BaPd2S3 in P2_1/m, monoclinic
functional: r2SCAN+rVV10
ρ: 5.27 g/cc
E_compound − E_competing phases: 97 meV per atom
crystal binding energy relative to isolated atoms: 4.41 eV atom⁻¹

BaZnF4 in Cmc21
functional: rev-vdW-DF2
atomic volume: 15.0 Å3/atom
experimental value: volume = 14.79 Å³/atom (10 K, diffraction)

VN in Fm-3m, cubic
functional: PBEsol
G-modulus: 174 GPa
Young's modulus of elasticity: 447 GPa
experimental value: shear modulus = 142 GPa (NaCl type), Young's modulus = 357 GPa (NaCl type)

Hf2(CN2)N2 in P-3m1, trigonal
functional: HSE06
theoretical direct band gap: 3.89 eV

Pt3Se4 in R-3m, rhombohedral
functional: r2SCAN+D4
bulk elastic modulus: 64 GPa

NaP2 in C2/m, monoclinic
functional: r2SCAN
enthalpy of formation: -0.41 eV atom⁻¹

Mg2VO3 in I4/mmm, tetragonal, temperature: 300
functional: Boltzmann equation in r2SCAN+U
remark: without scattering by spins
isotropically averaged lattice contribution to the thermal conductivity at room temperature (DFT+U, r2SCAN functional): 34.73 W/(m K)
lattice thermal conductivity along the least conductive direction at room temperature (BTE, r2SCAN+U): 23.11 W/(m K)
ratio of κ_ph along the most conductive direction to that along the least conductive (300 K, Boltzmann equation, r²SCAN+U): 1.75

KAg3Al2 in Cmcm
functional: r2SCAN
enthalpy of formation: -0.11 eV atom⁻¹

CuAu-ordered In0.5Ga0.5Sb in P-4m2, tetragonal
functional: r2SCAN
remark: only rough, in a semimetal
ratio of the two largest principal plasma energies (smaller/larger): 1

TaZnGa2 in P4/mmm
functional: r2SCAN
ρ: 10.48 g/cc
E_compound − E_competing phases: 116 meV per atom
crystal binding energy relative to isolated atoms: 3.87 eV atom⁻¹
DOS at the Fermi level: 0.42 per eV per atom

stoiberite (Cu5V2O10)
functional: r2SCANh
remark: the magnetic order is undecided
net magnetic moment μ: 0.06 μB/atom

Rb2ZrTe3 in P2_1/c, monoclinic
functional: r2SCAN+rVV10
enthalpy of formation: -1.22 eV atom⁻¹